DFT results

| Formula | Space group | Case | Functional | Result | experimental value |
|---|---|---|---|---|---|
| TlZnI3 | C2/m | - | AK13 | calculated minimum direct band gap 3.905 eV | - |
| alpha-PbO | P4/nmm | +2% uniaxial strain along [110], other dimensions held | PBE0-1/3 | calculated minimum direct band gap 4.413 eV | unstrained PbO (P4/nmm): smallest direct gap 2.84 eV (300 K, optical absorption) |
| Pb4CdS4Se | R3m | - | DFT (r2SCAN) | calculated minimum direct band gap 0.847 eV | - |
| C11H17NO3 | P1 | +1.5% uniaxial strain along [001], other dimensions held | HSE06+D3(BJ) | calculated minimum direct band gap 5.684 eV | - |
| YAuO2 | P6_3/mmc | -1.5% uniaxial strain along [11-20] | DFT (PBEsol) | calculated minimum direct band gap 2.595 eV | - |
| silver disilicate | P2/c | +1.5% uniaxial strain along [010] | GW (G₀W₀@PBEsol) | calculated minimum direct band gap 1.405 eV; median optical transition energy E_med 6.842 eV | - |
| ordered CsMgZn3As1.5P1.5 | C2 | C2 order with 67% unlike pairs | DFT (PBEsol) | calculated minimum direct band gap 0.331 eV | - |
| GeBi2Sb2Te7 | P-3m1 | -1.5% uniaxial strain along [11-20] | HSE06@PBE | calculated minimum direct band gap 0.479 eV | - |
| ordered CsBa0.5Sr0.5TeF | P4mm | - | PBEsol+D3(BJ) | calculated minimum direct band gap 0.980 eV | - |
| boron nitride | P-6m2 | +2% uniaxial strain along [1-100] | DD-r2SCANH | calculated minimum direct band gap 6.798 eV | BN (hexagonal (h-BN), P63/mmc): smallest direct gap 6.45 eV (film, doped, 300 K, photocurrent excitation spectroscopy) |
| Cu2SiSe3 | P2_1/c | - | HSEsol | calculated minimum direct band gap 1.995 eV | - |
| sodium dichromate(VI) | C2/m | - | hybrid DFT (HSE06) | calculated minimum direct band gap 3.835 eV | - |
| ordered PbSe0.5S0.5 | P4/mmm | +3% shear strain between [001] and [110] | CAM-B3LYP | calculated minimum direct band gap 3.067 eV; energy relative to the unstrained structure 1.799 meV atom⁻¹; shearing stress (τ) 0.667 GPa | unstrained PbSe0.5S0.5 (alloy, Fm-3m): band gap 0.33 eV (300 K) |
| ZnN6 | C2 | -3% biaxial strain in the (001) plane, other dimensions held | hybrid DFT (HSE06) | calculated minimum direct band gap 4.994 eV; hole eff. mass (directional harmonic avg.) 1.604 m₀; energy relative to the unstrained structure 5.385 meV atom⁻¹; direction-averaged in-plane stress σ_ip (positive for tension) -1.731 GPa | - |
| elemental sulfur | P2_1/c | at 3 GPa | GW (G₀W₀@r2SCAN) | calculated minimum direct band gap 3.362 eV | - |
| Ag2CuPS4 | I-42m | - | DFT (PBEsol) | calculated minimum direct band gap 0.904 eV | - |
| Sc2S3 | Fddd | +2.4% biaxial strain in the (001) plane, other dimensions held | hybrid DFT (HSE06) | calculated minimum direct band gap 2.132 eV; hole eff. mass (directional harmonic avg.) 0.451 m₀; energy relative to the unstrained structure 10.41 meV atom⁻¹; direction-averaged in-plane stress σ_ip (positive for tension) 3.090 GPa | unstrained Sc2S3 (Fddd): band gap 2.78 eV |
| ordered Si0.5Ge0.5S2 | I-4 | -1% biaxial strain in the (100) plane | hybrid DFT (HSE06) | calculated minimum direct band gap 3.897 eV; energy relative to the unstrained structure 1.176 meV atom⁻¹; direction-averaged in-plane stress σ_ip (positive for tension) -0.712 GPa | - |
| ordered Cd0.4Hg0.6S0.4Se0.6 | Cm | - | B1WC | calculated minimum direct band gap 0.483 eV | - |
| C8H7NO2 | P2_1 | at 0.5 GPa | evGW0@r2SCAN | calculated minimum direct band gap 4.920 eV | - |
| TiZr3S6Se2 | R-3m | - | hybrid DFT (HSE06) | calculated minimum direct band gap 0.555 eV | - |
| MgSn2O3 | C2/m | -1% biaxial strain in the (001) plane | rev-vdW-DF2 | calculated minimum direct band gap 2.102 eV | - |
| LaSnTe3 | P-31m | - | DFT (LDA) | calculated minimum direct band gap 0.589 eV | - |
| ordered RuSi0.75Ge0.25 | R3 | -2.4% uniaxial strain along [1-100] | hybrid DFT (HSE06) | calculated minimum direct band gap 0.785 eV; energy relative to the unstrained structure 8.056 meV atom⁻¹; σ_uniaxial (tensile > 0) -8.321 GPa | - |